First-principles data

When otavite (cadmium carbonate) is calculated with PET-MAD-S 1.6 (machine-learned potential), the mean κ_lat (T = 300 K) is 4.274 W/m·K, the phonon thermal conductivity perpendicular to the c-axis at 300 K is 4.362 W/m·K, the lattice contribution to the c-axis thermal conductivity at 300 K is 4.100 W/m·K and the lattice thermal conductivity (κxx + κyy + κzz)/3 at 300 K with one isotope per element is 4.326 W/m·K.
When tetragonal Cd2ZnSe3 (I-4m2) is calculated with PET-OMAD-S+D3(BJ) (machine-learned potential), the mean κ_lat (T = 300 K) is 4.769 W/m·K, the phonon thermal conductivity perpendicular to the c-axis at 300 K is 5.160 W/m·K and the lattice thermal conductivity (κxx + κyy + κzz)/3 at 300 K with one isotope per element is 4.863 W/m·K. Measurements on Cd2ZnSe3 (alloy, P63mc) find a thermal conductivity of 2.449 W/(m K) (295 K, photopyroelectric diffusivity and effusivity).
We ran PET-OMAD-S (machine-learned potential) on low quartz (silica) and found that its mean κ_lat (T = 300 K) is 5.851 W/m·K, its phonon thermal conductivity perpendicular to the c-axis at 300 K is 4.462 W/m·K, its lattice contribution to the c-axis thermal conductivity at 300 K is 8.629 W/m·K and its lattice thermal conductivity (κxx + κyy + κzz)/3 at 300 K with one isotope per element is 5.863 W/m·K. As measured, it has a thermal conductivity of 7.69 W/(m K) (alpha-quartz, polycrystal, 298 K), a thermal conductivity of 6.7 W/(m K) (quartz, single crystal, in the basal plane, 298 K) and a thermal conductivity of 10.7 W/(m K) (α-quartz, single crystal, along c, 323 K).
We ran PET-MAD-S 1.6+D3(BJ) (machine-learned potential) on trigonal ordered Mg0.5Cd0.5S (P3m1) and found that its mean κ_lat (T = 300 K) is 13.13 W/m·K, its phonon thermal conductivity perpendicular to the c-axis at 300 K is 14.48 W/m·K, its lattice contribution to the c-axis thermal conductivity at 300 K is 10.41 W/m·K and its lattice thermal conductivity (κxx + κyy + κzz)/3 at 300 K with one isotope per element is 13.65 W/m·K.
We ran PET-OMAD-S+D3(BJ) (machine-learned potential) on tetragonal NaZnAs (P4/nmm) and found that its mean κ_lat (T = 300 K) is 3.548 W/m·K, its phonon thermal conductivity perpendicular to the c-axis at 300 K is 4.056 W/m·K, its lattice contribution to the c-axis thermal conductivity at 300 K is 2.533 W/m·K and its lattice thermal conductivity (κxx + κyy + κzz)/3 at 300 K with one isotope per element is 3.575 W/m·K.
We ran PET-MAD-S 1.6 (machine-learned potential) on Zn2SeTe (P-4m2) (at 2 GPa) and found that its mean κ_lat (T = 300 K) is 17.84 W/m·K, its phonon thermal conductivity perpendicular to the c-axis at 300 K is 18.28 W/m·K, its lattice contribution to the c-axis thermal conductivity at 300 K is 16.97 W/m·K and its lattice thermal conductivity (κxx + κyy + κzz)/3 at 300 K with one isotope per element is 18.70 W/m·K.
We ran PET-OMat-S (machine-learned potential) on YNiSb (F-43m) (at 1.5 GPa) and found that its mean κ_lat (T = 300 K) is 8.876 W/m·K and its lattice thermal conductivity (κxx + κyy + κzz)/3 at 300 K with one isotope per element is 9.134 W/m·K. In the lab, YNiSb (F-43m) at ambient pressure shows a thermal conductivity of 2.3 W/(m K) (300 K, lattice part).
We ran PET-MAD-S 1.6 (machine-learned potential) on trigonal BaMg2Sb2 (P-3m1) and found that its mean κ_lat (T = 300 K) is 5.782 W/m·K, its phonon thermal conductivity perpendicular to the c-axis at 300 K is 5.795 W/m·K, its lattice contribution to the c-axis thermal conductivity at 300 K is 5.756 W/m·K and its lattice thermal conductivity (κxx + κyy + κzz)/3 at 300 K with one isotope per element is 5.872 W/m·K.
When antifluorite Li2S (Fm-3m) is calculated with GGA-PBEsol, the mean κ_lat (T = 300 K) is 13.30 W/m·K and the lattice thermal conductivity (κxx + κyy + κzz)/3 at 300 K with one isotope per element is 13.88 W/m·K.
When zinc-blende CdTe (F-43m) (+1.5% biaxial strain in the (001) plane) is calculated with PET-OMAD-S (machine-learned potential), the mean κ_lat (T = 300 K) is 6.666 W/m·K, the phonon thermal conductivity perpendicular to the c-axis at 300 K is 6.729 W/m·K, the lattice contribution to the c-axis thermal conductivity at 300 K is 6.541 W/m·K and the lattice thermal conductivity (κxx + κyy + κzz)/3 at 300 K with one isotope per element is 6.813 W/m·K. In experiments on unstrained CdTe (F-43m), the thermal conductivity is 5.222 W/(m K) (295 K, photopyroelectric diffusivity and effusivity) and the thermal conductivity is 7.5 W/(m K) (300 K).
We ran PET-OMAD-S+D3(BJ) (machine-learned potential) on cubic barium fluoride and found that its mean κ_lat (T = 300 K) is 7.139 W/m·K and its lattice thermal conductivity (κxx + κyy + κzz)/3 at 300 K with one isotope per element is 7.157 W/m·K. Experimentally, it has a thermal conductivity of 0.109 W/(cm K), or 10.9 W/(m K) (single crystal, 305 K).
When alpha-boron (R-3m) (external pressure of 5 GPa) is calculated with PET-MAD-S 1.6 (machine-learned potential), the mean κ_lat (T = 300 K) is 109.6 W/m·K, the phonon thermal conductivity perpendicular to the c-axis at 300 K is 104.0 W/m·K, the lattice contribution to the c-axis thermal conductivity at 300 K is 120.6 W/m·K and the lattice thermal conductivity (κxx + κyy + κzz)/3 at 300 K with one isotope per element is 125.9 W/m·K. When B (phase not stated) at ambient pressure is measured, the thermal conductivity is 27 W/(m K) (300 K). When B (rhombic) at ambient pressure is measured, the thermal conductivity is 27.4 W/(m K) (298 K).